Computed values

t-ZrO2 by r²SCAN+SOC => calculated band gap 4.60 eV; vs measured: band gap 5.78 eV (tetragonal, direct)
nickel germanide Ni2Ge in P63/mmc, at 10 GPa by PBE => calculated band gap 0.00 eV
ordered GaTe0.5Se0.5 in P-6m2, at 2 GPa by r²SCAN+rVV10 => calculated band gap 0.49 eV; vs measured: GaTe0.5Se0.5 (alloy, monoclinic, C2/m): band gap 1.8 eV (nanostructure, photoluminescence)
ordered LiGa0.5Al0.5O2 in C2/m, +3% biaxial strain in the (010) plane, other dimensions held by HSE06@PBE => calculated band gap 5.99 eV
ordered ZrS1.5Se0.5 in P3m1 by r²SCAN+rVV10 => calculated band gap 0.73 eV
Ca3SSe2 in P-6m2, P-6m2 order with 19% unlike pairs by GLLB-SC => calculated band gap 4.03 eV
beta-cristobalite SiO2 in I-42d, +1% biaxial strain in the (001) plane, other dimensions held by GLLB-SC => calculated band gap 10.04 eV; vs measured: unstrained SiO2 (phase not stated): band gap 9.0 eV (indirect)
hafnium tantalum selenide HfTaSe4 in P2/m, +2.4% biaxial strain in the (100) plane by LAK => calculated band gap 0.00 eV
BaHgF2Cl2 in R-3m by HSE06@PBE => calculated band gap 4.52 eV
half-Heusler MgAuSn, at 4.5 GPa by PBE+D3(BJ) => calculated band gap 0.00 eV
Ga2AsBr in R3m by PBE0@PBE (remark: doubtful: the step to a band edge, which was taken from another method's bands, may not hold here) => calculated band gap 2.39 eV
Cs2HfS3 in P21/m, -0.75% uniaxial strain along [001] by HSE06@PBE => calculated band gap 2.54 eV